Calculated properties

crystal & symmetry & system & theory & remark & result & measured \\
\hline
trigonal BaZn2Bi2 & P-3m1 & (10-11) surface, 7.2 Å thick layer & r2SCAN & - & conduction band minimum below the vacuum level 3.4 eV & - \\
Ti2V2GaS8 & Imm2 & (110) surface, 9.7 Å film & SevenNet-l3i5 (machine-learned potential) & - & specific surface energy 0.2 J m-2 & - \\
Hf8Al & I4/mmm & - & PET-OMat-S (machine-learned potential) & - & Hill-averaged shear modulus G_H 48.39 GPa; VRH-averaged elastic modulus E 124.7 GPa; second-order elastic constant C11 168.4 GPa; second-order elastic constant C12 55.71 GPa; second-order elastic constant C13 75.72 GPa; second-order elastic constant C33 135.0 GPa & - \\
orthorhombic Sr2MgSb2 & Cmc21 & (1 0 0) surface, 4.7 Å thick layer & HSE06 & - & calculated smallest direct gap 1.001 eV & - \\
cubic PtPdAuBi & F-43m & Pb_Bi, 1/8 substitution & PBEsol & - & ΔE_sub 0.1 eV & - \\
SrLaPd2As2 & Imm2 & - & r2SCAN & - & volume per atom 23 Å3/atom & - \\
Zr6C2N & P42/mnm & (110) surface, 7.7 Å film & PBEsol & - & vacuum work function 3.3 eV & - \\
orthorhombic Sr2Pt2GaAl & Ibam & - & PET-OMAD-S (machine-learned potential) & - & volume per atom 23 Å3/atom & - \\
tetragonal PdGa4Al & I4/mcm & In_Pd, 1/4 substitution & r2SCAN & - & lattice parameter along the a axis 6.409 Å; lattice constant c 10.28 Å; average nearest-neighbor distance at the 10-coordinate dopant site 2.841 Å; atomic volume change ΔΩ/Ω_0 4.411 % & - \\
CaZrO3 & I4/mcm & - & HSE06 & - & volume per atom 13 Å3/atom & CaZrO3 (Pm-3m): volume 12.99 Å³/atom (diffraction) \\
V12SnGe3 & Pmmm & As substituting for Ge (site 2 of 2), 1 in 6 & r2SCAN+D3(BJ) & - & D(E) averaged from about 0.4 eV below to about 0.4 eV above E_F 1.105 states/eV per atom & - \\
RhNiCuZn & F-43m & (110) surface, 4.1 Å film & HSE06 & - & calculated electronic band gap 0.0 eV & - \\
CsCl-type RuSi & Pm-3m & Ir substituting for Ru, 1 in 16 & BEEF-vdW & - & D(E) averaged from about 0.4 eV below to about 0.4 eV above E_F 0.249 states/eV per atom & - \\
trigonal TiSi2C3 & P3m1 & - & r2SCAN & - & lattice parameter along the a axis 3.146 Å; lattice constant c 7.865 Å; density ρ 3.450 g/cm3; average nearest-neighbor distance 1.912 Å; smallest interatomic separation 1.881 Å & - \\
TiRh & P4/mmm & - & PBEsol & - & volume per atom 15 Å3/atom & volume 14.60 Å³/atom (diffraction) \\
trigonal Au2Cu2Sn3Bi & P3m1 & - & PET-MAD-S 1.6 (machine-learned potential) & - & Hill-averaged shear modulus G_H 26.92 GPa; VRH-averaged elastic modulus E 72.87 GPa; second-order elastic constant C11 116.0 GPa; second-order elastic constant C12 71.75 GPa; second-order elastic constant C13 57.04 GPa; second-order elastic constant C33 141.7 GPa & - \\
tetragonal Ti3Sb & I4/mcm & (1 0 1) surface, 4.6 Å thick layer & PET-OMAD-S (machine-learned potential) & - & specific surface energy 1.4 J m-2 & - \\
Y2Rh3Si & P63/mmc & (10-10) surface, 4.7 Å film & SG4 & doubtful: it includes the strain energy of another functional's geometry & specific surface energy 1.9 J m-2 & - \\
BaCa3Pd & - & (10-10)-oriented slab, ~14 Å thick, indexed on the ordered crystal's axes & HISS & - & vacuum work function 2.5 eV & - \\
Mg3YLu3Co2 & Pm & - & PET-OMat-S (machine-learned potential) & - & S-wave velocity of the polycrystalline material 1.952 km s⁻¹; θ_D^el 227.5 K & - \\
hexagonal Mn2ZnC & P63/mmc & (10-10) surface, 7.3 Å thick layer & r2SCAN & - & D(E) averaged from about 0.2 eV below to about 0.2 eV above E_F 0.370 states/eV per atom; highest spin magnetic moment among all atomic sites 3.433 μ_B & - \\
monoclinic Ti8ZnSb2 & C2/m & (0 0 1) surface, 6.4 Å thick layer & HSE06 & doubtful: it includes the strain energy of another functional's geometry & specific surface energy 1.6 J m-2 & - \\
trigonal Cd4Hg2SeTe5 & P3m1 & As_Te (site 5 of 5), 1/15 substitution & HSE06 & doubtful: it includes the strain energy of another functional's geometry & ΔE_sub 1.4 eV & - \\
Cs3K2AuAs2 & - & (11-20) film, about 9 Å thick (on the ordered crystal's own axes), with Ag for the outermost Au & HSE06 & - & conduction band minimum below the vacuum level 1.9 eV & - \\
IrPtNi3Al5 & P4mm & - & SevenNet-0 (machine-learned potential) & without LO-TO splitting & highest phonon wavenumber at q = 0 (without LO–TO splitting) 340 cm⁻¹ & - \\
trigonal VMoC & P3m1 & Re_Mo, dopant: Re, 16.7% & SOGGA11 & - & D(E) averaged from about 0.4 eV below to about 0.4 eV above E_F 0.526 states/eV per atom & - \\
tetragonal PuOI & P4/nmm & ultrathin sheet, 1-layer slab & LDA & doubtful & D(E) averaged from about 0.2 eV below to about 0.2 eV above E_F 2.078 states/eV per atom; spin polarisation of the electronic states near the Fermi level 100 % & - \\
tetragonal ordered Cd0.8Hg0.2Se & I-4m2 & - & mBEEF & - & electron effective mass m* 0.08 m₀ & - \\
YAl3C3 & P63/mmc & In substituting for Al (3-fold site), 1 in 18 & HSE06 & - & calculated largest energy gap near the Fermi level 0.688 eV; calculated HOMO-LUMO gap 0.688 eV & - \\
ScAlO3 perovskite & Pnma & Se substituting for O (site 2 of 2), 1 in 24 & LDA & doubtful: it includes the strain energy of another functional's geometry & ΔE_sub 8.0 eV & - \\
orthorhombic Ga3Al2B3P8 & P222 & V_P (q = 0) (next to 1 B), periodic cell with 32 atoms & vdW-DF2 & doubtful: the moment doesn't fit the electron count, so bands are partly filled on this k-mesh & M_tot per cell 0.815 μ_B; highest spin magnetic moment among all atomic sites 0.108 μ_B & - \\
tetragonal Mg2TiPd9 & P4/mmm & - & r2SCAN & - & D(E) averaged from about 0.4 eV below to about 0.4 eV above E_F 0.798 states/eV per atom & - \\